DFT results

HSE06 hybrid DFT run on tetragonal Ta2AuAl(100) slab (No. 139), 9.7 Å film finished: work function = 4.23 eV
optB88-vdW run on monoclinic La4Te2SeS (No. 10), phosphorus at the selenium position (P_Se), 1 in 4 (remark: doubtful: the average over energy may be far from the value at the Fermi level itself, and can even change the other way) finished: density of states within about 0.4 eV of the Fermi level = 0.434 states/eV per atom
HSE06 hybrid DFT run on hexagonal MoSTe (No. 187), selenium at the sulfur position (Se_S), 1 in 8 finished: computed gap between filled and empty levels = 0.000 eV
DFT (PBEsol) run on CsCl-type CoAl, arsenic at the aluminum position (As_Al), 25% As finished: density of states within about 0.4 eV of the Fermi level = 0.495 states/eV per atom, spin polarisation near the Fermi level = 7.36 %, net spin moment of the cell = 2.294 μB, largest spin moment on one atom = 0.602 μB
r2SCAN meta-GGA run on L21 TaCo2Al, niobium at the aluminum position (Nb_Al), 1 in 8 finished: substitution energy = 1.95 eV
EAM (force field) run on tetragonal NiAg8 (No. 139) finished: elastic constant C44 = 53.03 GPa, Poisson's ratio (Hill average) = 0.358, longitudinal speed of sound in a polycrystal = 3.926 km/s, transverse speed of sound in a polycrystal = 1.848 km/s, elastic Debye temperature = 243.0 K
r2SCAN meta-GGA run on orthorhombic VCr2Pt8 (No. 71) finished: density of states within about 0.4 eV of the Fermi level = 0.687 states/eV per atom, spin polarisation near the Fermi level = 14.90 %, largest spin moment on one atom = 3.007 μB
r2SCAN meta-GGA run on IrAgCu2Al4 (P3m1), neutral Ag vacancy, 32-atom cell finished: density of states within about 0.4 eV of the Fermi level = 0.238 states/eV per atom
HSE06 hybrid DFT run on Zn3Al5 (R-3m) finished: formation energy = 0.02 eV/atom
SevenNet-0 (machine-learned potential) run on tetragonal MgLaSn (No. 129), neutral missing lanthanum atom (v_La), 24-atom cell, from the pure elements finished: formation energy = 1.78 eV
DFT (PBEsol) run on hexagonal ZrPdSn (No. 194) finished: formation energy = -0.75 eV/atom
r2SCAN meta-GGA run on rhombohedral Ni2AuSn4 (No. 166), silver at the nickel position (Ag_Ni), 1 in 8 finished: density of states within about 0.4 eV of the Fermi level = 0.369 states/eV per atom
r2SCAN meta-GGA run on tetragonal InBi (No. 136) finished: volume = 40.8 Å³/atom; vs expt.: InBi (P4/nmm): volume 29.88 Å³/atom (diffraction)
HSEsol run on monoclinic CaAl2O4(010) slab (No. 11), 9.4 Å film finished: computed smallest direct gap = 5.418 eV
DFT (PBEsol) run on NiPd4Ag3 (Fmmm) finished: mean distance from Ni to its 12 nearest neighbours = 2.735 Å
rVV10 run on tetragonal ReOCl4 (No. 79), neutral missing chlorine atom (v_Cl), 30-atom cell, from the pure elements finished: formation energy = 1.95 eV
HSE06 hybrid DFT run on rhombohedral CsInF3 (No. 148) finished: formation energy = -2.59 eV/atom
DFT (PBEsol) run on BaIr2Sn2, film, in (010) orientation,, about 12 Å thick (on the ordered crystal's own axes) finished: work function = 3.83 eV
HSE06+D3(BJ) run on WSSe (Pm), sheet, 4 layers finished: mean electron effective mass = 0.43 m_e
r2SCAN meta-GGA run on hexagonal Mg3RhPd2Ga3 (No. 189), neutral missing magnesium atom (v_Mg), 27-atom cell (remark: doubtful: the cells may differ in a second way, such as a distortion that only some of them made, so their differences needn't come from the stated change) finished: density of states within about 0.4 eV of the Fermi level = 0.346 states/eV per atom
DFT (PBEsol) run on Ta4CN3 (P-6m2) finished: bulk modulus = 346 GPa
HSE06 hybrid DFT run on hexagonal Pd6Ge2S(10-10) slab (No. 189), 12.0 Å film (remark: doubtful: it includes the strain energy of another functional's geometry) finished: surface energy = 1.30 J/m2
HISS run on hexagonal Mg4Rh2SnGe(11-20) slab (No. 187), 11.0 Å film finished: work function = 4.27 eV
PET-OMAD-S (machine-learned potential) run on Ca6HfSe5S3 (Fmm2) finished: bulk modulus = 48 GPa